Calculated properties

formula & symmetry & case & measured & theory & remark & result \\
\hline
LiF2H & R-3m & +4.5% biaxial strain in the (11-20) plane, other dimensions held & - & DFT (PBEsol) & - & calculated smallest direct gap 7.770 eV \\
Gd$_2$Ni$_2$In & P4/mbm, No. 127 & - & - & hybrid DFT (HSE06) & - & net moment 2.86 μB/atom \\
MgZnSSe & Pm & +1.6% biaxial strain in the (001) plane & - & DD-r2SCANH & - & calculated band gap 3.70 eV \\
Ti$_3$WCo$_2$Ge$_3$ & Amm2, No. 38 & - & - & DFT (PBEsol) & - & lattice constant a 3.484 Å; lattice constant b 10.95 Å; lattice constant c 6.607 Å; density 8.743 g/cm³; mean distance to the nearest neighbour 2.441 Å \\
AlAg$_3$ & Pm$\bar{3}$m, No. 221 & - & - & WC & - & density of states within about 0.2 eV of the Fermi level 0.296 states/eV per atom; mean Fermi velocity 11.95 10⁵ m/s \\
TiMo$_3$S$_2$Te$_6$ & P3m1, No. 156 & pressurized to 4.5 GPa & - & r2SCAN+rVV10 & - & density of states within about 0.4 eV of the Fermi level 0.302 states/eV per atom \\
Y$_4$CNS$_2$ & P2/m, No. 10 & -0.8% biaxial strain parallel to (001) & - & DFT (r2SCAN) & - & volume 18.1 Å³/atom \\
Co$_3$Ni$_4$Pd & P2/m, No. 10 & - & - & EAM (force field) & - & volume 11.6 Å³/atom \\
c-Zr$_3$N$_4$ & - & - & - & DFT (LDA) & doubtful: it includes the strain energy of another functional's geometry & energy of formation -2.20 eV/atom \\
MnCr & P4/nmm, No. 129 & - & - & DFT (PBEsol) & - & volume 10.8 Å³/atom \\
MoCr3Al2C2 & P3m1 & -0.5% biaxial strain in the (10-10) plane & - & PET-OMat-S (machine-learned potential) & - & energy relative to the unstrained cell 0.686 meV/atom; mean in-plane stress, positive in tension -1.893 GPa \\
BaSm2Se3 & P-3m1 & - & - & DFT (PBEsol) & - & net moment 1.97 μB/atom \\
Cs$_5$AuO$_2$S & P4/mmm, No. 123 & - & - & MACE-MPA-0 (machine-learned potential) & without LO-TO splitting & top optical phonon 522 cm-1 \\
Mo3Co2Cu3 & R32 & - & - & vdW-DF2 & doubtful: it includes the strain energy of another functional's geometry & energy of formation 0.43 eV/atom \\
RuCu6Pd2 & Immm & - & - & GAM & doubtful & density of states within about 0.2 eV of the Fermi level 0.541 states/eV per atom \\
Ru$_5$Mo$_3$ & P4/mmm, No. 123 & lattice fixed to that of W$_5$Mo$_3$ & - & DFT (r2SCAN) & - & mean distance to the nearest neighbour 2.617 Å; mean distance from the Ru site to its 8 nearest neighbours 2.787 Å \\
Ti$_5$C$_4$ & I4/m, No. 87 & - & - & DFT (r2SCAN) & - & density of states within about 0.2 eV of the Fermi level 0.285 states/eV per atom \\
Li$_3$VO$_4$ & P2/c, No. 13 & uniaxial strain ε = -2% along [010] & unstrained Li3VO4 (Pmn21): optical gap 3.87 eV (single crystal, UV-visible transmission edge) & hybrid DFT (HSE06) & - & calculated smallest direct gap 3.890 eV; energy relative to the unstrained cell 2.009 meV/atom; uniaxial stress, positive in tension -3.588 GPa \\
Lu$_2$O$_3$ & R$\bar{3}$c, No. 167 & - & Lu2O3 (cubic, Ia-3): density 9.423 g/cm³ (theoretical density) & DFT (PBEsol) & - & density 9.788 g/cm³; mean distance to the nearest neighbour 2.178 Å; lattice constant a 5.624 Å; lattice constant c 14.79 Å; mean distance from the Lu site to its 6 nearest neighbours 2.236 Å \\
AtIBr2 & Cmc21 & at 4 GPa & - & HSE06+D3(BJ) & doubtful: this method may have relaxed the cell to another structure than the given one & calculated band gap 1.53 eV \\
K2GeClBr5 & I4mm & - & - & DFT (r2SCAN) & - & volume 30.5 Å³/atom \\
ScTaO4 & Cmmm & -2% uniaxial strain along [010] & - & SevenNet-0 (machine-learned potential) & - & energy relative to the unstrained cell 3.665 meV/atom; uniaxial stress, positive in tension -4.929 GPa \\
Ni$_2$Si$_3$ & P$\bar{4}$c2, No. 116 & - & - & DFT (PBEsol) & - & energy of formation -0.28 eV/atom \\
SrAsP$_2$ & P$\bar{1}$, No. 2 & - & - & DFT (PBEsol) & - & shear modulus (Hill average) 27.19 GPa; Young's modulus (Hill average) 68.90 GPa; Poisson's ratio (Hill average) 0.267; longitudinal speed of sound in a polycrystal 4.572 km/s; transverse speed of sound in a polycrystal 2.578 km/s \\
Sn$_6$Ge$_5$Si$_5$ & P3m1, No. 156 & +1% biaxial strain parallel to (0001) & - & PET-OMat-S+D3(BJ) (machine-learned potential) & - & energy relative to the unstrained cell 1.863 meV/atom; mean in-plane stress, positive in tension 1.086 GPa \\
Pb$_2$Hg$_2$SeTe$_3$ & P$\bar{4}$m2, No. 115 & - & - & LAK & doubtful & mean electron mass 0.38 m_e \\
Nb2TaMo & Fm-3m & - & - & DFT (r2SCAN) & - & bulk modulus 206 GPa \\
HgCd$_3$Se$_4$ & R3m, No. 160 & - & - & DFT (r2SCAN) & - & volume 29.1 Å³/atom \\
V$_2$Si$_2$O$_7$ & Fd$\bar{3}$m, No. 227 & - & - & rSCAN & - & calculated band gap 1.46 eV \\
Ba2IrZnO6 & #225 & - & - & PBEsol+SOC & doubtful & net moment 0.15 μB/atom \\
C2Cl4N3P & Cmcm & - & - & r2SCAN+D3(BJ) & - & volume 19.3 Å³/atom \\
In3AuAl3Ge2 & P-62m & +1.2% biaxial strain in the (10-10) plane & - & DFT (r2SCAN) & - & lattice constant c 4.311 Å; density 6.990 g/cm³; mean distance to the nearest neighbour 2.737 Å; shortest distance from In to its first shell of neighbours 2.837 Å; longest distance from In to its first shell of neighbours 3.700 Å; strain normal to the (10-10) plane -0.982 % \\